- delta′-niobium nitride: r2SCAN (remark: metallic, and in good metals electrons carry most of the heat) carrier thermal conductivity at room temperature according to the Wiedemann–Franz law 41 W/(m·K), ratio of bulk modulus to shear modulus 1.57, longitudinal sound velocity v<sub>L</sub> 8.61 km/s, transverse sound velocity 5.06 km/s, mean acoustic wave velocity 5.61 km/s, Debye temperature (Θ<sub>D</sub>) 758 K, κ<sub>ph</sub>,min 2.2 W/(m·K); vs experiment: NbN (hexagonal epsilon-NbN, P63/mmc): longitudinal speed of sound 8.77 km/s (ceramic, 300 K, ultrasonic interferometry), transverse speed of sound 4.91 km/s (ceramic, 300 K, ultrasonic interferometry); NbN (phase not stated): Debye temperature 309 K
- ScHf3Ni4 [Pm]: r2SCAN per-atom electron population of the occupied Sc(3d) states 1.9, band center ε_3d − E<sub>F</sub> of occupied Sc states -2.12 eV, per-atom electron population of the occupied Hf(5d) states 3.1, band center ε_5d − E<sub>F</sub> of occupied Hf states -2.46 eV, per-atom electron population of the occupied Ni(3d) states 8.8, band center ε_3d − E<sub>F</sub> of occupied Ni states -2.37 eV
- K<sub>2</sub>Ce(NO<sub>3</sub>)<sub>6</sub> [#14]: r2SCAN ΔE<sub>hull</sub> 0.0 meV/atom, cohesive energy 4.13 eV/atom, theoretical density 2.78 g/cm^3
- PaS<sub>3</sub> [#11]: r2SCAN+rVV10 G-modulus 21.9 GPa, elastic modulus 55.8 GPa, transverse contraction ratio 0.28, theoretical density 5.95 g/cm^3, modulus of hydrostatic compression 30.5 GPa, universal anisotropy index A^U 5.3
- Ca<sub>2</sub>LaZn<sub>2</sub>In<sub>2</sub> [#166]: r2SCAN ρλ product along the least favorable axis 39.4 ×10⁻¹⁶ Ω m²
- KSbBr<sub>4</sub> [#15]: r2SCAN+rVV10 minimum Sb–Br interatomic distance 2.69 Å, minimum K–Br interatomic distance 3.20 Å
- ZrNbMn [#74]: r2SCAN nearest-neighbour spacing d(Mn–Mn) 2.65 Å, nearest-neighbour spacing d(Nb–Nb) 2.68 Å, minimum Zr–Nb interatomic distance 3.12 Å
- Y<sub>2</sub>BiH<sub>3</sub> [#12]: r2SCAN E<sub>f</sub> -0.8 eV/atom
- V5O12 [P1]: r2SCAN+U G-modulus 51.7 GPa, elastic modulus 130 GPa, transverse contraction ratio 0.25, theoretical density 3.98 g/cm^3, modulus of hydrostatic compression 85.9 GPa, universal anisotropy index A^U 0.75
- C12H13CdCl2N5 [P-1]: r2SCAN+rVV10 stiffness matrix element C<sub>11</sub> 23.3 GPa, stiffness matrix element C<sub>12</sub> 8.7 GPa, stiffness matrix element C<sub>13</sub> 14.6 GPa, stiffness matrix element C<sub>22</sub> 34.7 GPa, stiffness matrix element C<sub>23</sub> 13.4 GPa, stiffness matrix element C<sub>33</sub> 31.4 GPa
- SrInMoF<sub>6</sub> [#163]: r2SCAN+U shifted to the HSE06 gap lowest photon energy with direct absorption coefficient α<sub>dir</sub> ≥ 1 μm⁻¹ 4.00 eV, computed offset of the absorption onset above the band gap 0.34 eV, lowest photon energy with direct absorption coefficient α<sub>dir</sub> ≥ 10 μm⁻¹ 4.22 eV, optical absorption coefficient for vertical transitions at a wavelength of 589 nm 0.00 per μm, photovoltaic efficiency limit of a 0.5 μm film from direct optical transitions 0.0 %
- Na<sub>2</sub>InSbCl<sub>6</sub> [#146]: r2SCAN+rVV10 per-atom electron population of the occupied In(5s) states 1.9, DOS-weighted average of E − E<sub>VBM</sub> over occupied In 5s states -1.94 eV, per-atom electron population of the occupied In(5p) states 0.8, per-atom electron population of the occupied Sb(5s) states 1.9, DOS-weighted average of E − E<sub>VBM</sub> over occupied Sb 5s states -7.69 eV, per-atom electron population of the occupied Sb(5p) states 1.9
- V<sub>2</sub>Ni<sub>6</sub>Rh [#12]: r2SCAN mean V Bader volume 9.1 Å³, mean Ni Bader volume 11.3 Å³, mean Rh Bader volume 15.1 Å³
- Ag4Au3Ga [Immm]: r2SCAN E<sub>f</sub> 0.0 eV/atom
- Zr2RuPtBi2 [I-42d]: r2SCAN ΔE<sub>hull</sub> 0.0 meV/atom, cohesive energy 5.38 eV/atom, theoretical density 11.08 g/cm^3, formation energy per atom including spin-orbit coupling -0.670 eV/atom
- CsAgHfBr<sub>6</sub> [#163]: r2SCAN+rVV10 computed minimum direct energy gap 2.77 eV, computed band gap including spin-orbit coupling 2.70 eV